{"compound": "rock-salt sodium bromide", "space_group": "Fm-3m, cubic", "method": "r2SCAN+rVV10", "net magnetization [Bohr magnetons per atom]": 0.00}
{"compound": "Fe5NaO8", "space_group": "Pmna, orthorhombic", "method": "r2SCAN+U", "ρ_calc [g/cm3]": 4.74, "E_compound − E_competing phases [meV/atom]": 13}
{"compound": "Na2S3Sn", "space_group": "Cc, monoclinic", "method": "r²SCAN", "ρ_calc [g/cm3]": 2.90, "E_compound − E_competing phases [meV/atom]": 59, "cohesive energy [eV per atom]": 3.35, "measured": "Na2S3Sn (α (low-temperature), monoclinic, C2/c): density = 3.39 g/cm³ (experimental density)"}
{"compound": "silicon hexaboride (SiB6)", "space_group": "R-3m, rhombohedral", "method": "PBE", "bulk modulus B [GPa]": 176}
{"compound": "ISe3Zr2", "space_group": "P2_1/m, monoclinic", "method": "r2SCAN+rVV10", "net magnetization [Bohr magnetons per atom]": 0.00}
{"compound": "F6FeZr", "space_group": "P-1, triclinic", "method": "r2SCAN+U", "ρ_calc [g/cm3]": 3.49, "E_compound − E_competing phases [meV/atom]": 20}
{"compound": "CsCaCl3", "space_group": "P63/mmc", "method": "HSE06", "calculated E_gap [eV]": 6.43}
{"compound": "Al3PSe3", "space_group": "Cc", "method": "r²SCAN", "ρ_calc [g/cm3]": 3.52, "E_compound − E_competing phases [meV/atom]": 14, "cohesive energy [eV per atom]": 4.02}
{"compound": "kagome Fe3Sn2", "method": "r²SCAN", "largest atom-resolved magnetic moment [μ_B]": 2.64, "Js [T]": 1.04, "magnitude of the spin polarization at the Fermi level [%]": 23, "FM stabilisation energy against the most favourable competing order [meV per magnetic atom]": 10, "measured": "ordered moment = 2.1 μB (single crystal, for Fe, 5 K, saturation magnetization per Fe), net moment = 1.18 μB/atom (roughly, at 5 K)"}
{"compound": "LiLuO2", "space_group": "Pnma, orthorhombic", "method": "HSE06", "atomic volume [Å³/atom]": 11.7}
{"compound": "Ni(OH)3", "space_group": "R3", "method": "r2SCAN+U+rVV10", "formation enthalpy [eV per atom]": -1.02, "measured": "Ni(OH)3 (phase not stated): formation enthalpy = -162.1 kcal/mol (298 K)"}
{"compound": "RbZnNiF6", "space_group": "Imma", "method": "r2SCAN+U", "ρ_calc [g/cm3]": 4.14}
{"compound": "Br2Cl5P2", "space_group": "R3, rhombohedral", "method": "r2SCAN+D4", "formation enthalpy [eV per atom]": -0.68}
{"compound": "MnN2W", "space_group": "Pbcm, orthorhombic", "method": "r²SCAN", "atomic volume [Å³/atom]": 10.2}
{"compound": "Y2Rh2In", "space_group": "P4/mbm", "method": "PBE", "bulk modulus B [GPa]": 96}
{"compound": "BrCrTe", "space_group": "P3m1, trigonal", "method": "r2SCAN+rVV10", "atomic volume [Å³/atom]": 26.6}